Simulation summary

Crystal; Symmetry; Case; Functional; Remark; Result; experiment
Al3AsSb2; Cm; -; GGA-PBEsol; -; frequency of the lowest Γ-point optical mode (negative values denote imaginary frequencies) 45.37 cm-1; -
GeS2Sb2Te2; R3m; applied [11-20]–[0001] shear of +3.6%; rVV10; -; "total energy per atom referenced to zero strain 2.663 meV atom⁻¹; shear stress component 0.819 GPa"; -
PdRh2Ti; P4/mmm; -; GGA-PBEsol; -; "frequency of the lowest Γ-point optical mode (negative values denote imaginary frequencies) 152.1 cm-1; phonon-limited in-plane resistivity ρ_ab at 300 K 12.41 micro-ohm cm; phonon-induced electrical resistivity in the c direction at 300 K 13.31 micro-ohm cm; electron-phonon coupling constant λ 0.312; electronic MFP λ_e (T = 300 K) 7.282 nm"; -
AlBP2; P3m1; -; PET-MAD-S 1.6 (machine-learned potential); -; cell volume per atom 15.9 A^3/atom; -
FeRhSi2; P4/mmm; -; BLYP; doubtful: it includes the strain energy of another functional's geometry; E_form -0.06 eV/atom; -
AlGe; Cmc2_1; -; PET-OMAD-S (machine-learned potential); -; cell volume per atom 21.3 A^3/atom; -
B4Ta3; Immm; -; SevenNet-l3i5 (machine-learned potential); -; cell volume per atom 10.5 A^3/atom; volume = 10.30 Å³/atom (diffraction)
Cd2HgS3; P3m1; -; PET-OMAD-S (machine-learned potential); -; "average κ_L at 300 K 2.414 W m⁻¹ K⁻¹; κ_ph(300 K) perpendicular to the c axis 2.877 W m⁻¹ K⁻¹; lattice contribution to the c-axis thermal conductivity at 300 K 1.488 W m⁻¹ K⁻¹; mean phonon thermal conductivity κ_ph at 300 K, excluding phonon-isotope scattering 2.458 W m⁻¹ K⁻¹"; -